zircon-type YbVO₄ | BEEF-vdW | theoretical E_gap: 0.00 eV [measured: optical gap = 3.79 eV (at an unstated temperature, by optical absorption, on a single crystal)]